{"compound": "TiWRuCo", "space_group": "P4mm", "method": "LDA (VWN)", "total magnetic moment per atom [Bohr magnetons per atom]": 0.09}
{"compound": "NdAlGe", "space_group": "I41md, no. 109", "system": "+2.4% (001) biaxial strain", "method": "LAK", "total magnetic moment per atom [Bohr magnetons per atom]": 1.12, "expt.": "unstrained NdAlGe (LaPtSi-type tetragonal, I41md): saturation moment per atom = 0.9667 μB (single crystal, in a saturating field, 2 K, magnetisation)"}
{"compound": "Mn2Ti2Sb2O11", "space_group": "C2/m", "method": "PBE+U", "total magnetic moment per atom [Bohr magnetons per atom]": 0.35}
{"compound": "RuNbO4", "space_group": "Cmmm, no. 65", "method": "PBEsol", "total magnetic moment per atom [Bohr magnetons per atom]": 0.04}
{"compound": "MnGa4", "space_group": "Im-3m, no. 229", "system": "+2.4% (001) biaxial strain", "method": "PBE", "total magnetic moment per atom [Bohr magnetons per atom]": 0.00}
{"compound": "Cs6CoZnCl10", "space_group": "I-42m, no. 121", "system": "under uniaxial strain of -2.4% in the [110] direction", "method": "revPBE", "total magnetic moment per atom [Bohr magnetons per atom]": 0.17}
{"compound": "Co2B", "space_group": "I4/mcm, no. 140", "method": "PBE", "total magnetic moment per atom [Bohr magnetons per atom]": 0.69, "expt.": "saturation moment per atom = 0.5222 μB (single crystal, easy-axis spontaneous magnetization from Arrott-Belov plots)"}
{"compound": "Cs2In2Fe2O7", "space_group": "P-31m", "method": "PBE+U", "total magnetic moment per atom [Bohr magnetons per atom]": 0.00}